Li2BeSiTe4 (I-4) (at 6 GPa) was studied in PBEsol+D3(BJ), where its calculated bandgap equals 0.88 eV.

In experiments on ThNCl (P4/nmm), the band gap is 3.79 eV (UV-vis diffuse reflectance). Within DFT-HSE06, thorium nitride chloride (R-3m, rhombohedral) is found to have a calculated bandgap of 3.03 eV.

In experiments on unstrained AlP (F-43m), the band gap is 2.5 eV. Within DFT-HSE06, zinc-blende AlP (F-43m) (+3% shear strain between [110] and [001]) is found to have a calculated bandgap of 2.15 eV.

AsSCl (P6_3mc, hexagonal) was studied in DFT (LDA), where its calculated bandgap equals 1.29 eV.

SrAg2PtGe (I4mm, tetragonal) was studied in DFT-r2SCAN, where its calculated bandgap equals 0.00 eV.

BeCu2BrCl3 (Cm, monoclinic) was studied in BEEF-vdW, where its calculated bandgap equals 2.06 eV.

Within DFT-HSE06, SrBO3 (P1, triclinic) (with the lattice vectors of BaBO3) is found to have a calculated bandgap of 5.23 eV.

Within MS-PBEl, In2GaN2As (P3m1) (on the lattice of In2AlN2As) is found to have a calculated bandgap of 0.00 eV.

Within GAM, Al5PBi2Sb2 (R3m, rhombohedral) (+1.6% (0001) biaxial strain) is found to have a calculated bandgap of 0.00 eV.

Within HISS, manganese diantimonide (I4/mcm, tetragonal) is found to have a calculated bandgap of 0.00 eV.

YRh2Ga2 (Fmmm, orthorhombic) was studied in DFT-HSE06, where its calculated bandgap equals 0.00 eV.

Within DFT (LDA), InGaS2Se (Cm, monoclinic) is found to have a calculated bandgap of 0.20 eV.

Hf4VMo3Ga4 (I-42m, tetragonal) was studied in DFT-r2SCAN, where its calculated bandgap equals 0.00 eV.

Within DFT-HSE06, In2B2O4SeS (Cm) is found to have a calculated bandgap of 2.32 eV.

Rb2NbSeBr3Cl2 (Fmm2) was studied in mBEEF, where its calculated bandgap equals 1.75 eV.

Within r2SCAN0, RbTlAu2I4 (I222, orthorhombic) is found to have a calculated bandgap of 4.54 eV.